Simulation summary

crystal, symmetry, system, measured, method, remark, result
rhombohedral gallium aluminum oxide GaAl₃O₆, #146, -, -, DFT (r2SCAN), -, ΔH_f -3.00 eV/atom
Rb2WCl6, Fm-3m, -, -, DFT (r2SCAN), -, Poisson's ratio (Hill) 0.283; longitudinal wave velocity of the polycrystalline aggregate 2.655 km s⁻¹; v_t (polycrystal) 1.460 km s⁻¹; elastic-constant Debye temperature T_D 160.7 K
tetragonal Ca₂Cr₂SiO₇, #113, -, -, PBE+U, -, cell volume per atom 13.5 A^3/atom
marcasite FeS2, Pnnm, +0.8% uniaxial strain along [001], -, PBE0, -, calculated minimum direct band gap 3.409 eV
monoclinic AgCrO₂ (silver chromite), #12, under biaxial strain of -0.75% in the (010) plane, "unstrained AgCrO2 (R-3m): density = 6850 kg/m³, or 6.85 g/cm³", DFT-PBEsol, -, unit cell dimension a 4.946 angstrom; b 2.982 angstrom; cell parameter along the c axis 6.383 angstrom; density 6.978 g cm⁻³; ⟨d_NN⟩ 1.993 angstrom; shortest Cr–neighbor distance in the first coordination shell 1.964 angstrom
trigonal ZrS₂ (zirconium disulfide), #164, -, "density = 3.87 g/cm³ (C6 (CdI2 type), 298 K), a = 3.661 Å (CdI2 type)", PBE+D3(BJ), -, density 3.969 g cm⁻³; ⟨d_NN⟩ 2.554 angstrom; unit cell dimension a 3.629 angstrom; cell parameter along the c axis 5.700 angstrom; mean distance d_avg of the 6 nearest atoms from the Zr site 2.554 angstrom
BiSbO4, P-4m2, -, "BiSbO4 (C2/c): volume = 12.86 Å³/atom (293 K, diffraction)", DFT (r2SCAN), -, cell volume per atom 12.8 A^3/atom
tetragonal PdSe (palladium(II) selenide), #131, -, "PdSe (P42/mbc): volume = 19.50 Å³/atom (153 K, diffraction)", DFT (LDA), -, cell volume per atom 20.9 A^3/atom
orthorhombic yttrium indium aluminum nitride YIn₂AlN₄, #25, -, -, DFT (LDA), doubtful: the gap is so narrow that the bands may be crossed or inverted, calculated minimum direct band gap 0.143 eV
trigonal MoGeC₂, #156, -, -, PET-OMAD-S (machine-learned potential), -, shear modulus (VRH average) 43.17 GPa; VRH Young's modulus 120.8 GPa; elastic constant C11 293.7 GPa; elastic constant C12 133.0 GPa; elastic constant C13 145.9 GPa; elastic constant C33 377.5 GPa
WMoSe4, Pmma, +2% biaxial strain in the (100) plane, -, PBE+D3(BJ), -, static relative permittivity 14.3
orthorhombic RbTaO₃ (rubidium tantalate), #38, -, RbTaO3 (C2/m): volume = 16.53 Å³/atom (diffraction), DFT (LDA), -, cell volume per atom 12.7 A^3/atom
monoclinic Co-Pd compound Co₅Pd₃, #12, "ε_[010] = -3%, uniaxial", -, DFT-PBEsol, -, DOS within ~0.2 eV of E_F 1.027 states/eV per atom; spin polarization P close to the Fermi level -73.03 %; highest spin magnetic moment among all atomic sites 1.846 μB; ΔE vs. the undeformed cell 11.02 meV/atom; stress along the uniaxial loading direction (positive for tension) -10.02 GPa
orthorhombic TiSiO₄ (titanium orthosilicate), #65, "uniaxial ε_[001] = +2%, ε_⊥ = 0", -, GW (G0W0@PBE), -, calculated band gap E_g 2.65 eV
cubic V-Fe-Al compound VFe₂Al, #225, "ε_[001] = -1.5%, uniaxial", -, DFT (LDA), doubtful, DOS within ~0.2 eV of E_F 0.107 states/eV per atom
hexagonal GaN (gallium nitride), #194, -, GaN (P63mc): volume = 11.52 Å³/atom (diffraction), DFT (LDA), -, cell volume per atom 9.4 A^3/atom
trigonal SnGeSe₄, #164, shear strain of +3% between the [0001] and [11̄00] directions, -, PBE+D3(BJ), -, ⟨d_NN⟩ 2.656 angstrom; shortest Se–neighbor distance in the first coordination shell 2.589 angstrom; d_max from Se to its first coordination shell 2.712 angstrom
GeSb2Te4, -, sheet, -, DFT (r2SCAN), doubtful, ionisation energy 5.24 eV
rhombohedral AgNCO, #160, fixed NaNCO cell, -, DFT-PBEsol, -, "wavenumber of the lowest-lying optical phonon at the Brillouin zone centre (negative if imaginary) 56.11 cm-1; orientationally averaged electronic relative permittivity ε_r,∞ 3.616; isotropically averaged refractive index n(λ → ∞) 1.902"
hexagonal Rb-Au-Cd compound RbAu₄Cd₆, #187, -, -, PET-OMat-S (machine-learned potential), -, ΔH_f -0.21 eV/atom
KNbO3, Amm2, -, "formation enthalpy = -1336 kJ/mol (orthorhombic perovskite, powder, 298 K, oxide melt solution calorimetry with thermochemical cycle)", DFT-PBE, -, ΔH_f -2.52 eV/atom
orthorhombic lead zirconium ruthenium oxide Pb₂ZrRuO₆, #38, -, -, DFT-PBEsol, -, calculated band gap E_g 0.00 eV
monoclinic tin cadmium oxide SnCdO₂, #8, under biaxial strain of -1% in the (010) plane, -, rev-vdW-DF2, -, unit cell dimension a 4.702 angstrom; b 4.670 angstrom; cell parameter along the c axis 11.25 angstrom; density 7.085 g cm⁻³; ⟨d_NN⟩ 2.251 angstrom; shortest Sn–neighbor distance in the first coordination shell 2.165 angstrom
half-Heusler titanium cobalt antimonide, -, "uniaxial ε_[110] = +2.4%, ε_⊥ = 0", -, DFT-PBEsol, -, "wavenumber of the lowest-lying optical phonon at the Brillouin zone centre (negative if imaginary) 223.6 cm-1; orientationally averaged electronic relative permittivity ε_r,∞ 20.20; isotropically averaged refractive index n(λ → ∞) 4.495"